When orthorhombic SiSe [Cmc2$_{1}$, no. 36] is calculated with r2SCAN+D3(BJ), the a-axis length is 3.503 Å, the b-axis lattice constant is 14.03 Å, the unit-cell edge length c is 3.962 Å, the ρ is 3.652 g cm⁻³, the mean nearest-neighbour (NN) spacing is 2.298 Å and the mean interlayer distance is 7.015 Å. We ran DFT (PBEsol) on tetragonal HoMn$_{2}$Si$_{2}$ [I4/mmm, no. 139] and found that its E$_{f}$ is -0.6 eV per atom. We ran DFT (PBEsol) on O$_{N}$ in rhombohedral Hf$_{2}$InN [R$\bar{3}$m, no. 166] (1 of 7 replaced) and found that its energy of substitution is -0.6 eV. We ran r2SCAN meta-GGA on monoclinic Sr$_{2}$Cu$_{2}$In$_{2}$Se$_{3}$S$_{3}$ [Cm, no. 8] (remark: doubtful) and found that its directional harmonic mean hole mass ⟨1/m$_{h}$*⟩⁻¹ is 1.237 m₀. When orthorhombic ZrSnSe$_{4}$ [Cmc2$_{1}$, no. 36] is calculated with r2SCAN+D3(BJ), the calculated largest energy gap near the Fermi level is 0.708 eV and the calculated E$_{LUMO}$ − E$_{HOMO}$ is 0.708 eV. When the (110) surface of cubic LiMgN [F$\bar{4}$3m, no. 216] (8.8 Å thin film) is calculated with WC, the calculated bandgap is 1.4 eV. Experimentally, bulk LiMgN (alloy, Fm-3m) has a band gap of 3.2 eV (photoacoustic spectroscopy). We ran HSE06 hybrid DFT on the (110) surface of tetragonal TiNbRu$_{2}$ [P4/mmm, no. 123] (4.3 Å thin film) and found that its calculated bandgap is 0.0 eV. When Nb$_{Cu}$ in Cu3Au-type PdCu$_{3}$ (1 of 24 replaced) is calculated with r2SCAN+D3(BJ)-ATM, the average DOS within approximately ±0.4 eV of the Fermi level is 0.304 states/eV per atom. We ran r2SCAN meta-GGA on the (11$\bar{2}$0) surface of hexagonal HfZrN$_{2}$ [P6$_{3}$/mmc, no. 194] (4.8 Å thin film) and found that its mean nearest-neighbour (NN) spacing is 2.128 Å, its film thickness measured between the outermost atomic centers is 3.136 Å and its shortest interatomic contact is 2.075 Å. When monoclinic CdHg$_{3}$Zn$_{6}$S$_{10}$ [Pm, no. 6] is calculated with SevenNet-l3i5 (machine-learned potential), the average volume per atom is 23 Å3/atom. We ran r2SCAN meta-GGA on the (001) surface of orthorhombic VIr$_{2}$Al$_{8}$ [Immm, no. 71] (11.1 Å thin film) and found that its average DOS within approximately ±0.2 eV of the Fermi level is 0.423 states/eV per atom. When orthorhombic Y$_{7}$ScSi$_{8}$ [Pmm2, no. 25] (middle pair) is calculated with r2SCAN+D3(BJ)-ATM, the average DOS within approximately ±0.4 eV of the Fermi level is 0.490 states/eV per atom and the pair association energy (negative favors association) is -0.044 eV. When Mg substituting for Zn in UNi4Zn [F-43m] (1 in 4) is calculated with LDA+SOC (remark: doubtful: it includes the strain energy of another functional's geometry), the energy of substitution is 0.2 eV. We ran rVV10 on monoclinic BaIrCu [C2/m, no. 12] and found that its average DOS within approximately ±0.2 eV of the Fermi level is 0.401 states/eV per atom. We ran HSE06+D3(BJ) on monoclinic HfZr$_{2}$Se$_{3}$Te$_{2}$S [Cm, no. 8] and found that its calculated bandgap is 0.3 eV. When V$_{Se}$ (q = 0) (site 1 of 6) in trigonal Hf$_{3}$Zr$_{2}$Se$_{6}$Te$_{4}$ [P3m1, no. 156] (periodic cell with 45 atoms) is calculated with OFR2, the average DOS within approximately ±0.4 eV of the Fermi level is 0.340 states/eV per atom. We ran HSE06 hybrid DFT on the (100) surface of BaPd2P4 [I4/mmm] (3.4 Å film) and found that its work function is 4.6 eV. We ran HSE12s on the (010) surface of orthorhombic Sr$_{2}$CaAu [Pnma, no. 62] (20.6 Å thin film) (remark: doubtful: it includes the strain energy of another functional's geometry) and found that its E$_{surf}$ is 0.4 J m-2. We ran rSCAN on cubic SrHf$_{15}$C$_{16}$ [Im$\bar{3}$m, no. 229] and found that its average DOS within approximately ±0.4 eV of the Fermi level is 0.216 states/eV per atom. When a neutral Si-on-Ge antisite in SnGe2Si5 [I-42m] (32-atom cell) is calculated with SCAN0, the calculated largest energy gap near the Fermi level is 1.810 eV and the calculated E$_{LUMO}$ − E$_{HOMO}$ is 1.810 eV. When Mn2SnF6 [P-31m] is calculated with HSE06 hybrid DFT, the maximum local spin moment is 4.453 μ_B. When a sheet of HoSI [Pmmn] (1 layer) is calculated with rVV10, the work function is 6.3 eV. We ran PET-OMat-S (machine-learned potential) on the (100) surface of tetragonal Ca$_{4}$Zn$_{3}$In [I4/mmm, no. 139] (10.4 Å thin film) and found that its E$_{surf}$ is 0.5 J m-2. When the (101) surface of tetragonal FeCu$_{2}$Al$_{4}$ [I4/mmm, no. 139] (11.5 Å thin film) is calculated with WC (remark: doubtful: it includes the strain energy of another functional's geometry), the E$_{surf}$ is 1.8 J m-2. We ran r2SCAN meta-GGA on Nb$_{Si}$ (q = 0) in trigonal NbSi$_{2}$ [P3$_{1}$12, no. 151] (periodic cell with 27 atoms) and found that its mean outward NN displacement Δr around the defect is 0.019 Å and its greatest distance moved by any host atom is 0.104 Å. We ran SOGGA on LuScGe2 [Pm] and found that its average DOS within approximately ±0.4 eV of the Fermi level is 0.472 states/eV per atom and its excess enthalpy over a mechanical mixture of Cmcm ScGe and Cmcm LuGe is 8.636 meV atom⁻¹. When monoclinic MoWCoNi$_{2}$Si$_{4}$ [Cm, no. 8] is calculated with optB88-vdW (remark: doubtful: it includes the strain energy of another functional's geometry), the excess enthalpy over a mechanical mixture of Imm2 W$_{2}$CoNi$_{2}$Si$_{4}$ and Imm2 Mo$_{2}$CoNi$_{2}$Si$_{4}$ is 1.350 meV atom⁻¹. When the (110) surface of In2GeSTe2 [I4mm] (8.9 Å film) is calculated with DFT-LDA (remark: doubtful: the cell's symmetry or starting geometry may have kept it from a lower structure), the average DOS within approximately ±0.2 eV of the Fermi level is 0.376 states/eV per atom. When tetragonal EuMg$_{2}$H$_{6}$ [P4/mmm, no. 123] is calculated with BEEF-vdW, the maximum local spin moment is 6.631 μ_B. When Sb$_{Ge}$ (site 7 of 7) in monoclinic SnSi$_{6}$Ge$_{7}$ [Cm, no. 8] (1 of 21 replaced) is calculated with r2SCAN meta-GGA, the a-axis length is 17.30 Å, the b-axis lattice constant is 4.011 Å, the unit-cell edge length c is 9.747 Å, the avg. dopant–NN distance (4 neighbors) is 2.590 Å and the ΔV/V (per-atom volumes) is 0.932 %. We ran r2SCAN meta-GGA on tetragonal Sc$_{4}$AsS$_{3}$ [I4/mmm, no. 139] and found that its E$_{f}$ is -2.0 eV per atom. When V$_{Cd}$ (q = 0) in cubic YbCu$_{4}$Cd [F$\bar{4}$3m, no. 216] (periodic cell with 24 atoms) is calculated with DFT (PBEsol) (remark: doubtful), the average DOS within approximately ±0.4 eV of the Fermi level is 0.421 states/eV per atom.